Simulation summary

Ta3Re2Au2 (space group I4/mmm) / r2SCAN / ΔE_f -0.28 eV per atom
Ba2AgAsS (space group P63/mmc) / r²SCAN+rVV10 / modulus of rigidity 31 GPa / tensile modulus 77 GPa
silver tantalate (space group R-3c) / HSE06 / theoretical smallest valence-to-conduction band separation at the same k-point 3.55 eV / theoretical energy gap including spin-orbit interaction 3.40 eV
Hf3RuSi3 (space group Cmcm) / r2SCAN / modulus of rigidity 104 GPa / tensile modulus 261 GPa
vanadium dioxide (space group P63/mmc) / r²SCAN+rVV10 (remark: the magnetic order is undecided) / maximum on-site magnetic moment 0.61 μ_B / saturation magnetization 0.32 T / abs(P(E_F)) 75 % / energy by which FM order is favored over the best competing order 0.0 meV per magnetic atom
NbCrSi (space group P-62m) / r2SCAN / incompressibility 173 GPa
L10 PdZn, V_Zn⁰, Zn-rich limit / r²SCAN+rVV10 / formation energy 1.70 eV
CsPt2Sn3 (space group P-3m1) / r2SCAN / crystallographic density D_x 8.66 g/cm³ / decomposition energy (negative if stable) 133 meV/atom / cohesive energy (E_coh) 4.05 eV per atom / electronic density of states at the Fermi level N(E_F) 0.34 per eV per atom
Pt4AlGe3 (space group Pm) / r2SCAN / ΔE_f -0.63 eV per atom
Hf2In (space group P63/mmc), (10-12) surface / r2SCAN / E_surf 1.58 J/m²
Li12Mg5Zn4S15 (space group Imm2) / r2SCAN / modulus of rigidity 31 GPa / tensile modulus 77 GPa
Cu3Sn (space group P63/mmc) / r2SCAN / modulus of rigidity 47 GPa / tensile modulus 126 GPa [experiment: Cu3Sn (Pmmn): shear modulus 41.69 GPa (293 K, from Young's modulus and Poisson's ratio measured in compression); Cu3Sn (ε, orthorhombic, Cmcm): Young's modulus 133.49 GPa]
LuNb3O6 (space group R-3), He_i / r2SCAN (remark: in a cell of 20 atoms) / binding energy for single-He insertion -0.01 eV / relaxation volume Ω_rel of an interstitial helium atom 0.2 Å³
Ir6In3SbS4 (space group P2/m) / HSE06 / ΔE_f -0.45 eV per atom
cadmium aluminate (space group Pnma) / r2SCAN / volume per atom 9.4 Å^3/atom
(213)-oriented NaCrF6 surface (space group R-3) / r²SCAN+U / E_surf 0.18 J/m²
Cr4C3 (space group Cmmm) / r2SCAN / crystallographic density D_x 5.97 g/cm³ / decomposition energy (negative if stable) 73 meV/atom / cohesive energy (E_coh) 5.19 eV per atom
Pr2Br5 (space group P21/m), V_Pr⁰, Pr-rich limit / r²SCAN+rVV10 / formation energy 2.43 eV
Cs2KCu44Ag6 (space group P-3) / r2SCAN / elongation of the crystal's equilibrium form 1 / flatness of the Wulff construction 10.38 / area fraction of the dominant facet family in the Wulff shape 84 % / weighted surface energy γ̄ (Wulff shape) 0.23 J/m²
CsKAl6O4N4 (space group P-421m) / r²SCAN+rVV10 / incompressibility 54 GPa
NaAuCl4 (space group Cmc21) / r2SCAN / volume per atom 27.4 Å^3/atom [experiment: NaAuCl4 (P21/c): volume 26.29 Å³/atom (diffraction)]
(21-3)-oriented KTlAl2As4S10 surface (space group P1) / r2SCAN (remark: perhaps lowered by a distortion) / E_surf 0.36 J/m²
Ag2BiCuAl4O12 (space group Pmmm) / r2SCAN / magnetization M 0.00 μ_B/atom
Ti4Ta7WRe3Al (space group Fm-3m) / PBEsol / ΔE_f -0.14 eV per atom